Simulation summary

According to r²SCAN, a neutral Mg-on-Pd antisite in MgLaPdSi2 in I-4m2 (25-atom cell, from the pure elements) has a defect formation energy of 1.65 eV. At the r²SCAN level, the neutral point defect Se(P) in a sheet of ZnPSeS₂ (30-atom supercell) (remark: doubtful: the cell, or its vacuum, may be too small for this result) shows a workfunction of 5.31 eV. According to MACE-MPA-0 (machine-learned potential), Mg₃La₃PdAu₂ in P-62m, hexagonal has a lowest zone-center optical phonon frequency (negative if imaginary) of 56.96 cm-1. According to MS-PBEl, the point defect Sc(Pt) in A15 Nb₃Pt (substituted fraction x = 1/8) has a near-Fermi-level density of states (DOS, window half-width ≈ 0.4 eV) of 0.992 states/eV per atom. According to HSE, Cu₂ZnSiS₃Se (010) in Cm, monoclinic (film thickness 14.8 Å) has an EA of 3.69 eV. At the GGA-PBEsol level, PrAu₂Si₂ in I4/mmm, tetragonal shows a cell volume per atom of 18.5 Å³/atom. Measurements on PrAu2Si2 (I4/mmm) find a volume of 18.87 Å³/atom (diffraction). According to HSE, S substituting for Se (next to 2 Al) in LaAlSe3 in C2/m (1 in 18) has a theoretical maximum bandgap in the neighbourhood of the Fermi energy of 1.968 eV and a theoretical gap between the highest occupied and lowest unoccupied levels of 1.968 eV. At the r²SCAN level, a vanadium-on-platinum substitution in CuPtF₆ in R-3, rhombohedral (substituted fraction x = 1/4) shows a lattice parameter a of 4.953 Å, a lattice constant c of 13.72 Å, a doped-site bond distance d_avg, averaged over the 6 nearest neighbours of 1.797 Å and an atomic volume change ΔΩ/Ω0 of 0.161 %. At the GGA-PBEsol level, a (110)-oriented film of Sr₄Mg₃Ag (around 11 Å in thickness, indices relative to the ordered structure's axes, outermost Sr exchanged for Ba) shows a near-Fermi-level density of states (DOS, window half-width ≈ 0.2 eV) of 1.020 states/eV per atom. According to SOGGA, the neutral point defect Va(Co) (site 1 of 3) in Ti₆TaCo₅ in Immm, orthorhombic (24-atom supercell) has a near-Fermi-level density of states (DOS, window half-width ≈ 0.4 eV) of 1.007 states/eV per atom, a total magnetization of the cell of 0.004 Bohr magnetons and a largest on-site spin moment of 0.002 Bohr magnetons. At the r²SCAN level, the point defect Ge(Co) in beta-cobalt aluminide (substituted fraction x = 1/16) shows a near-Fermi-level density of states (DOS, window half-width ≈ 0.4 eV) of 0.383 states/eV per atom, a spin polarisation near the Fermi level of 28.97 %, a total magnetization of the cell of 5.97 Bohr magnetons and a largest on-site spin moment of 0.673 Bohr magnetons. At the r²SCAN+D3(BJ) level, I substituting for Te (site 1 of 3) in Hg2SeTe in P3m1 (1 in 9) (remark: doubtful: it includes the strain energy of another functional's geometry) shows a substitutional energy of -0.18 eV.